DFT results

Within r2SCAN+rVV10, Sr3CaBr6Cl2 [C2/m] is found to have a computed minimum vertical gap between the valence and conduction bands of 5.17 eV.

Within HSE06, C6H7ClO4S [P212121] is found to have a computed minimum vertical gap between the valence and conduction bands of 5.52 eV and a computed band gap with SOC of 5.45 eV.

Within r2SCAN+rVV10, monoclinic potassium iridium chloride (K3IrCl6) [P2_1/c] is found to have a computed minimum vertical gap between the valence and conduction bands of 2.34 eV and a computed band gap with SOC of 2.11 eV.

Within HSE06, triclinic C21H16FN [P-1] is found to have a computed minimum vertical gap between the valence and conduction bands of 3.59 eV and a computed band gap with SOC of 3.52 eV.

orthorhombic U(PO4)(OH) [Cmce] was studied in HSE06, where its computed minimum vertical gap between the valence and conduction bands equals 3.26 eV.

Within HSE06, C12H13N3O [P-1] is found to have a computed minimum vertical gap between the valence and conduction bands of 3.97 eV and a computed band gap with SOC of 3.94 eV.

Within HSE06, monoclinic KCu2(SeO4)2(OH)2 [C2/m] is found to have a computed minimum vertical gap between the valence and conduction bands of 1.53 eV.

rhombohedral cadmium telluride (CdTe) [R-3m] was studied in HSE06, where its computed minimum vertical gap between the valence and conduction bands equals 1.78 eV, its computed band gap with SOC equals 1.47 eV and its computed minimum direct band gap with spin-orbit coupling equals 1.48 eV. Experimentally, CdTe (F-43m) has a band gap of 1.4 eV (298 K, direct). Experimentally, CdTe (cubic, F-43m) has a band gap of 1.45 eV.

orthorhombic copper zinc gold oxide (CuZnAuO4) [Imma] was studied in HSE06, where its computed minimum vertical gap between the valence and conduction bands equals 1.91 eV, its computed band gap with SOC equals 1.34 eV and its computed minimum direct band gap with spin-orbit coupling equals 1.85 eV.

Within HSE06, monoclinic rubidium barium uranium selenide (Rb3Ba2USe6) [C2/m] is found to have a computed minimum vertical gap between the valence and conduction bands of 2.24 eV.

triclinic gold fluoride (Au2F5) [P-1] was studied in HSE06, where its computed minimum vertical gap between the valence and conduction bands equals 1.77 eV and its computed band gap with SOC equals 1.58 eV.

rhombohedral As2Se3 [R-3m] was studied in HSE06, where its computed minimum vertical gap between the valence and conduction bands equals 0.81 eV and its computed band gap with SOC equals 0.75 eV. Measurements on As2Se3 (amorphous) find an optical gap of 1.76 eV (Tauc plot). Measurements on As2Se3 (phase not stated) find a smallest direct gap of 2.0 eV (single crystal, 300 K, optical absorption).

Within HSE06, hexagonal cesium niobium phosphide (Cs6NbP4) [P6_3mc] is found to have a computed minimum vertical gap between the valence and conduction bands of 0.21 eV.

tetragonal K2Li(NH2)3 [P4_2/m] was studied in HSE06, where its computed minimum vertical gap between the valence and conduction bands equals 3.71 eV and its computed band gap with SOC equals 3.62 eV.

Within r2SCAN, trigonal Cs3Bi(PO4)2 [P-3m1] is found to have a computed minimum vertical gap between the valence and conduction bands of 4.31 eV and a computed band gap with SOC of 3.43 eV.

Within HSE06, monoclinic cesium lithium neptunium selenide (Cs2Li2NpSe4) [C2/m] is found to have a computed minimum vertical gap between the valence and conduction bands of 2.21 eV.

Ba2(CN2)Cl2 [C2/m] was studied in r2SCAN+rVV10, where its computed minimum vertical gap between the valence and conduction bands equals 4.48 eV.

Within r2SCAN+U, cubic barium iron titanium oxide (Ba2FeTiO6) [Fm-3m] is found to have a computed minimum vertical gap between the valence and conduction bands of 0.85 eV.

orthorhombic manganese uranium oxide (MnUO4) [Cmmm] was studied in HSE06, where its computed minimum vertical gap between the valence and conduction bands equals 2.01 eV and its computed band gap with SOC equals 1.80 eV.

Within HSE06, orthorhombic gadolinium indium sulfide (Gd3InS6) [Pnnm] is found to have a computed minimum vertical gap between the valence and conduction bands of 1.83 eV.

LaMo2O7F [P2/c] was studied in HSE06, where its computed minimum vertical gap between the valence and conduction bands equals 4.62 eV and its computed band gap with SOC equals 4.62 eV.

orthorhombic CsBrF4 [Immm] was studied in GW (G0W0 from r2SCAN), where its computed minimum vertical gap between the valence and conduction bands equals 7.53 eV, its Z_VBM equals 0.81, its Z factor at the conduction band edge equals 0.83, its computed band gap with SOC equals 7.50 eV and its computed minimum direct band gap with spin-orbit coupling equals 7.50 eV.

BPS4 [I222] was studied in HSE06, where its computed minimum vertical gap between the valence and conduction bands equals 3.26 eV and its computed band gap with SOC equals 3.09 eV. Experimentally, BPS4 (alloy, Ibam) has a band gap of 3.3 eV (UV-vis-NIR spectroscopy).

Within HSE06, Fr2YbBr4 [I4/mmm] is found to have a computed minimum vertical gap between the valence and conduction bands of 2.57 eV, a computed band gap with SOC of 1.94 eV and a computed minimum direct band gap with spin-orbit coupling of 1.94 eV.